According to r²SCAN, LuYZrTa in Pmm2 (at 2 GPa) has an atomic volume of 24.1 Å³ per atom.
At the GGA-PBE level, Sn2CoPd5 in No. 25 (external pressure of 2.5 GPa) shows an atomic volume of 15.8 Å³ per atom.
At the GGA-PBEsol level, Ga2PAs in No. 156 ((0001) plane strained biaxially by +0.8%) shows an atomic volume of 21.6 Å³ per atom.
At the GGA-PBEsol level, TiSnBa2O6 in No. 225 shows an atomic volume of 13.4 Å³ per atom.
At the GGA-PBEsol level, B1 BaTe (under uniaxial strain of +3.6% in the [001] direction) shows an atomic volume of 43.1 Å³ per atom. In experiments on unstrained BaTe (Fm-3m), the volume is 42.62 Å³/atom (diffraction).
According to SevenNet-l3i5+D3(BJ) (machine-learned potential), Ge3SiO8 in No. 12 has an atomic volume of 9.1 Å³ per atom.
At the PBE+U level, VCdAg2F8 in No. 82 shows an atomic volume of 13.9 Å³ per atom.
According to PET-OMAD-S+D3(BJ) (machine-learned potential), BiLi6KO6 in No. 166 (under uniaxial strain of +1% in the [1-100] direction) has an atomic volume of 10.3 Å³ per atom. Experimentally, unstrained BiLi6KO6 (R-3m) has a volume of 10.65 Å³/atom (293 K, diffraction).